Calculated properties

formula; symmetry; case; experiment; theory; remark; calculated band gap Eg [eV]
LiIn₃; I4/mmm, no. 139; -; -; HISS; -; 0.00
MgZr₂Au; P4mm, no. 99; on the lattice of MgZr2Rh; -; MS-B86bl; -; 0.00
TaTiSb; P4/nmm, no. 129; -; -; HSE12s; -; 0.00
Mg5Zn2O7; I4/mmm; at 5 GPa; -; HSE06; -; 4.58
CdHg3ZnS5; R3m; -; -; optB88-vdW; -; 0.00
LaSn; Cmcm; -; -; HSE06; -; 0.00
K2HfH6; P-62m; -; -; HSE06; -; 4.90
BaAu₂SiSe₄; I222, no. 23; -; -; LDA; doubtful: it relaxed to a cell whose proportions differ from the given one's by over 8%; 0.18
TiFe₂Pb; Fm3̄m, no. 225; -; -; PBEsol; -; 0.00
RbK₂InCl₄; P2/m, no. 10; -; -; HSE06; -; 4.31
MoC (molybdenum monocarbide); Cmcm, no. 63; on the lattice of MoB; unstrained MoC (phase not stated): band gap 0 eV (a metal, no gap); HSE06; -; 0.00
BaMg2SeS2; Immm; -; -; optB88-vdW; -; 1.87
Bi₂Te₂S; C2/m, no. 12; -; Bi2Te2S (R-3m): band gap 0.22 eV (polycrystal, from the Seebeck coefficient against temperature); DD-RSH-CAM; -; 0.62
Cu₂CdGeSe₃Te; Cm, no. 8; +1% uniaxial strain along [010]; -; r²SCANh; doubtful: the step to a band edge, which was taken from another method's bands, may not hold here; 0.66
Hf₃S₂Se₂Te₂; P3m1, no. 156; -1.5% biaxial strain in the (0001) plane; -; HSE06+D3(BJ); -; 0.00
YInN2; I-42d; on the lattice of YGaN2; -; PBEsol; -; 1.95